Computed values

At the r²SCAN+rVV10 level, Gd2Rb2Sb2Se9 in C2/m shows a cell volume per atom of 28.9 Å³/atom. According to DFT (r2SCAN), Pd3CuGa4 intermetallic in R3 has a cell volume per atom of 14.5 Å³/atom. According to DFT (r2SCAN), a (112)-oriented surface of HfRhGe (hafnium rhodium germanide) in Pnma has a work function of 4.46 eV. According to r²SCAN+rVV10, a (120)-oriented surface of AgCd2GaS4 (silver cadmium gallium sulfide) in Pmn21 has an E_surf of 0.52 J/m^2. According to DFT (r2SCAN), ZrNb5C4 (zirconium niobium carbide) in C2/m has a shear modulus of elasticity of 108 GPa and a Young's modulus (Y) of 281 GPa. At the DFT (r2SCAN) level, BaGd2O4 in Pnma shows an elongation of the crystal's equilibrium form of 1.1, a flatness of the equilibrium crystal habit of 1.09, a percentage of total facet area from the dominant form in the equilibrium morphology of 23 %, a surface energy weighted by Wulff facet area fractions of 1.01 J/m^2, a formation energy ΔE_f for a 5 nm crystallite of -3.348 eV/atom and a particle sphericity from the Wulff construction of 0.933. According to r²SCAN+rVV10, BaSn2 in P-3m1 has a cell volume per atom of 35.2 Å³/atom. In experiments on it, the volume is 34.65 Å³/atom (293 K, diffraction). According to DFT (r2SCAN), a (110)-oriented surface of Pd13B2 (palladium boride) in P-1 has a work function of 4.53 eV. At the the study of adsorption in HSE06+D4 (starting from r²SCAN's structures) level, a (001)-oriented surface of Zn3Ta2O8 (zinc tantalum oxide) in C2/c (slab: large) shows an OH adsorption energy (HSE06+D4) of 1.69 eV. According to DFT-PBEsol, Li2IrIn in F-43m has a shear modulus of elasticity of 30 GPa and a Young's modulus (Y) of 81 GPa. According to DFT (r2SCAN), a (130)-oriented surface of Pd2Te (palladium telluride) in Cmc21 has an E_surf of 0.54 J/m^2. According to TASK, Zn3BeS4 (zinc beryllium sulfide) in I-42m has a calculated band gap E_g of 4.49 eV. At the DFT (r2SCAN) level, W3MnB4 in Pmm2 shows an enthalpy of formation of -0.40 eV/atom. At the DFT (r2SCAN) level, TiCu3Al2 in P-3m1 shows an average energy of a set of vacancies of 0.89 eV. According to r²SCAN+rVV10, Ba3GaAs3 in Cmce has an enthalpy of formation of -1.24 eV/atom. According to r²SCAN, against HSE06's band edges, an interstitial Cu atom in BaSn3O4 (barium tin oxide) in P-62c has a defect donor level below the conduction band edge of 1.00 eV, an acceptor ionization energy ΔE_A from the valence band edge of 1.90 eV and a distance of the deepest charge transition level from the closer band edge of 1.00 eV. According to hybrid DFT (HSE06), magnesium cyanamide (MgCN2) in R-3m has a calculated min. direct gap of 5.96 eV. At the DFT (r2SCAN) level, the (01-12) surface of Ti8Al4CN3 in P-3m1 shows a work function of 3.84 eV. At the DFT (r2SCAN) level, Cu9Si2O11N in P1 shows a bulk modulus B_0 of 75 GPa. According to r²SCAN+rVV10, a (100)-oriented surface of calcium metasilicate (CaSiO3) in P21/c has an EA (semi-local DFT) of 1.18 eV and a semilocal ionisation potential IP = E_vac − E_V of 6.88 eV. According to DFT (r2SCAN), Sr4Nb2O9 (strontium niobium oxide) in P63/m has an enthalpy of formation of -3.18 eV/atom. At the DFT (r2SCAN) level, KSbS2 in C2/c shows a cell volume per atom of 29.8 Å³/atom. At the r²SCAN+U level, MgV4O8 in Imm2 shows a bulk modulus B_0 of 132 GPa. At the DFT (r2SCAN) level, YNi2Ga5 intermetallic in Immm shows a crystal density of 7.22 g/cc, a decomposition energy ΔE_d (compound minus competing phases) of 49 meV/atom, an atomization energy per atom of 3.96 eV/atom and an electronic density of states at the Fermi level N(E_F) of 0.28 per eV per atom.